Computed values

Compound, Symmetry, System, experimental value, Theory, Remark, Result
Mn₃S₂Te, "P3m1, No. 156", -, -, DFT (PBE), not the ground state, theoretical density 3.953 g/cm3; average nearest-neighbour interatomic distance 2.471 angstrom; unit-cell edge length a 4.096 angstrom; length of lattice vector c 10.31 angstrom; mean bond length between the Mn site and its 4 nearest neighbours 2.541 angstrom
Fe₉NiPd₂, "P4/mmm, No. 123", -, -, DFT (PBEsol), -, theoretical density 8.876 g/cm3; average nearest-neighbour interatomic distance 2.493 angstrom; unit-cell edge length a 3.946 angstrom; length of lattice vector c 9.300 angstrom; mean bond length between the Ni site and its 12 nearest neighbours 2.563 angstrom
InGaTe₂, "I4/mcm, No. 140", "at 4 GPa, started as I4/mcm", -, r2SCAN meta-GGA, -, theoretical density 6.678 g/cm3; average nearest-neighbour interatomic distance 2.800 angstrom; min. NN distance for Ga 2.628 angstrom
VGe2As, R3m, -, -, rev-vdW-DF2, -, theoretical density 6.021 g/cm3; average nearest-neighbour interatomic distance 2.513 angstrom; unit-cell edge length a 3.582 angstrom; length of lattice vector c 20.19 angstrom; mean bond length between the As site and its 3 nearest neighbours 2.463 angstrom
RbNaPb₂F₆, "P4/mmm, No. 123", -, -, DFT-LDA, -, theoretical density 5.587 g/cm3; average nearest-neighbour interatomic distance 2.428 angstrom; unit-cell edge length a 4.357 angstrom; length of lattice vector c 9.972 angstrom; mean bond length between the F site and its 2 nearest neighbours 2.349 angstrom
manganese gallium nitride, "Pm3̄m, No. 221", -, "a = 3.885 Å (cubic, 298 K)", DFT (PBEsol), -, theoretical density 8.003 g/cm3; average nearest-neighbour interatomic distance 2.015 angstrom; unit-cell edge length a 3.722 angstrom; mean bond length between the Mn site and its 2 nearest neighbours 1.861 angstrom
Si₃P₄, "P6₃/m, No. 176", -, -, DFT (PBEsol), -, theoretical density 2.325 g/cm3; average nearest-neighbour interatomic distance 2.242 angstrom; unit-cell edge length a 9.697 angstrom; length of lattice vector c 3.651 angstrom; mean bond length between the P site and its 3 nearest neighbours 2.248 angstrom
In3Li5O4, C2/m, -, -, DFT (PBE), -, theoretical density 4.023 g/cm3; average nearest-neighbour interatomic distance 1.985 angstrom; unit-cell edge length a 10.32 angstrom; b 6.451 angstrom; length of lattice vector c 6.193 angstrom; lattice parameter β (conventional cell) 117.4 degrees
Nb₂Mo₂O₁₁, "R3̄m, No. 166", -, -, PBE+D3(BJ), -, theoretical density 3.910 g/cm3; average nearest-neighbour interatomic distance 1.812 angstrom; unit-cell edge length a 5.672 angstrom; length of lattice vector c 25.32 angstrom; mean bond length between the Nb site and its 6 nearest neighbours 1.982 angstrom
beta1-Cu3Al, Fm-3m, -, a = 5.832 Å (Fe3Al type (D0_3)), DFT (PBE), -, theoretical density 7.184 g/cm3; average nearest-neighbour interatomic distance 2.537 angstrom; unit-cell edge length a 5.860 angstrom; mean bond length between the Cu site and its 8 nearest neighbours 2.537 angstrom
Ta2S5, Cmmm, -, -, r2SCAN meta-GGA, -, theoretical density 5.038 g/cm3; average nearest-neighbour interatomic distance 2.382 angstrom; unit-cell edge length a 4.884 angstrom; b 14.87 angstrom; length of lattice vector c 4.740 angstrom; mean radius of the first coordination shell around the sulfur site 2.421 angstrom
rock-salt yttrium monoselenide, "Fm3̄m, No. 225", -, "a = 5.711 Å (NaCl type, 298 K)", DFT (PBEsol), -, theoretical density 6.048 g/cm3; average nearest-neighbour interatomic distance 2.846 angstrom; unit-cell edge length a 5.691 angstrom; mean bond length between the Se site and its 6 nearest neighbours 2.846 angstrom
CoCuAl₂, "Fm3̄m, No. 225", -, -, DFT (PBE), -, theoretical density 5.866 g/cm3; average nearest-neighbour interatomic distance 2.531 angstrom; unit-cell edge length a 5.846 angstrom; mean bond length between the Co site and its 8 nearest neighbours 2.531 angstrom
KLiS₂, "P3m1, No. 156", -, -, DFT (PBE), -, theoretical density 1.840 g/cm3; average nearest-neighbour interatomic distance 2.563 angstrom; unit-cell edge length a 4.513 angstrom; length of lattice vector c 22.55 angstrom; mean bond length between the K site and its 6 nearest neighbours 3.124 angstrom
Ti₂CS₂, "I4/mmm, No. 139", -, -, r²SCAN+D3(BJ), -, theoretical density 3.270 g/cm3; average nearest-neighbour interatomic distance 2.229 angstrom; unit-cell edge length a 4.048 angstrom; mean bond length between the Ti site and its 2 nearest neighbours 2.024 angstrom
WC₂, "P6₂22, No. 180", -, -, DFT (PBEsol), -, theoretical density 13.21 g/cm3; average nearest-neighbour interatomic distance 2.146 angstrom; unit-cell edge length a 4.071 angstrom; length of lattice vector c 5.461 angstrom; mean bond length between the C site and its 14 nearest neighbours 2.405 angstrom
HfWZr₂Si₄, "Pm, No. 6", -, -, DFT (PBE), -, theoretical density 8.207 g/cm3; average nearest-neighbour interatomic distance 2.562 angstrom; unit-cell edge length a 5.182 angstrom; b 3.807 angstrom; length of lattice vector c 6.742 angstrom; lattice parameter β (conventional cell) 91.42 degrees
CsCl-type LiAg, "Pm3̄m, No. 221", -2% uniaxial strain along [110], "unstrained LiAg (CsCl type, Pm-3m): density 5.99 g/cm³", DFT (PBEsol), -, theoretical density 6.364 g/cm3; average nearest-neighbour interatomic distance 2.681 angstrom; shortest Ag–neighbor distance in the first coordination shell 2.681 angstrom; largest Ag–ligand distance in the first coordination shell 2.700 angstrom; mean strain normal to the load axis 0.853 %
lithium metasilicate, "Cmc2₁, No. 36", -, "density 2.52 g/cm³ (298 K), a = 9.394, b = 5.404, c = 4.649 Å (298 K, diffraction, on the paper's own axes)", DFT (PBEsol), -, theoretical density 2.534 g/cm3; average nearest-neighbour interatomic distance 1.726 angstrom; unit-cell edge length a 9.391 angstrom; b 5.382 angstrom; length of lattice vector c 4.666 angstrom; mean bond length between the Si site and its 4 nearest neighbours 1.649 angstrom
trigonal LN, -, started as Cc, "density 4.64 g/cm³ (298 K), a = 5.147, c = 13.862 Å (hexagonal)", DFT (PBE), -, theoretical density 4.515 g/cm3; average nearest-neighbour interatomic distance 1.924 angstrom; unit-cell edge length a 5.186 angstrom; length of lattice vector c 14.01 angstrom; min. NN distance for Nb 1.885 angstrom
Al3As2Sb, Cm, -, -, r2SCAN meta-GGA, -, theoretical density 3.909 g/cm3; average nearest-neighbour interatomic distance 2.493 angstrom; unit-cell edge length a 21.46 angstrom; b 4.133 angstrom; length of lattice vector c 7.163 angstrom; lattice parameter β (conventional cell) 109.4 degrees
Sn₂ScIn, "Fm3̄m, No. 225", -, -, DFT (PBE), -, theoretical density 6.375 g/cm3; average nearest-neighbour interatomic distance 3.227 angstrom; unit-cell edge length a 7.452 angstrom; mean bond length between the Sc site and its 8 nearest neighbours 3.227 angstrom
TaSbSe₅, "Cmmm, No. 65", at 20 GPa, -, DFT (PBE), -, theoretical density 6.701 g/cm3; average nearest-neighbour interatomic distance 2.433 angstrom; mean bond length between the Se site and its 2 nearest neighbours 2.468 angstrom
WZn3, Pm-3m, -, -, DFT (PBEsol), -, theoretical density 11.42 g/cm3; average nearest-neighbour interatomic distance 2.693 angstrom; unit-cell edge length a 3.809 angstrom; mean bond length between the W site and its 12 nearest neighbours 2.693 angstrom
PtCu₂, "P3̄m1, No. 164", -, -, DFT (PBEsol), doubtful, theoretical density 13.96 g/cm3
InBAs₂, "R3m, No. 160", -, -, r2SCAN meta-GGA, -, theoretical density 5.498 g/cm3; average nearest-neighbour interatomic distance 2.231 angstrom; unit-cell edge length a 3.840 angstrom; length of lattice vector c 19.55 angstrom; mean radius of the first coordination shell around the arsenic site 2.241 angstrom
KNaCr₂Se₄, "C2/m, No. 12", spins alternating (100) planes, -, DFT (PBEsol), -, theoretical density 4.669 g/cm3; average nearest-neighbour interatomic distance 2.660 angstrom
CsCl-type rhodium aluminide, -, -, "density 8.1 g/cm³ (X-ray), a = 2.981 Å (B2)", DFT (PBEsol), -, theoretical density 8.211 g/cm3; average nearest-neighbour interatomic distance 2.574 angstrom; unit-cell edge length a 2.973 angstrom; mean bond length between the Rh site and its 8 nearest neighbours 2.574 angstrom
InBPSb, "R3m, No. 160", -, -, DFT (PBEsol), -, theoretical density 5.364 g/cm3; average nearest-neighbour interatomic distance 2.189 angstrom; unit-cell edge length a 3.904 angstrom; length of lattice vector c 19.59 angstrom; mean bond length between the Sb site and its 3 nearest neighbours 2.370 angstrom
C15 NaPt₂, "Fd3̄m, No. 227", at 2.5 GPa, -, DFT (PBEsol), -, theoretical density 13.36 g/cm3; average nearest-neighbour interatomic distance 2.779 angstrom; mean bond length between the Pt site and its 6 nearest neighbours 2.628 angstrom
lead(II) telluride, "Fm3̄m, No. 225", -, "density 8.2 g/cm³ (altaite), a = 6.44 Å (300 K)", DFT-LDA, -, theoretical density 8.561 g/cm3; average nearest-neighbour interatomic distance 3.190 angstrom; unit-cell edge length a 6.381 angstrom; mean bond length between the Te site and its 6 nearest neighbours 3.190 angstrom
rock-salt SnP, Fm-3m, -4.5% uniaxial strain along [001], "SnP (NaCl type, Fm-3m): density 5.86 g/cm³ (high-pressure phase quenched to ambient, powder X-ray diffraction)", DFT (PBEsol), -, theoretical density 6.114 g/cm3; average nearest-neighbour interatomic distance 2.634 angstrom; shortest Sn–neighbor distance in the first coordination shell 2.634 angstrom; largest Sn–ligand distance in the first coordination shell 2.778 angstrom; mean strain normal to the load axis 0.717 %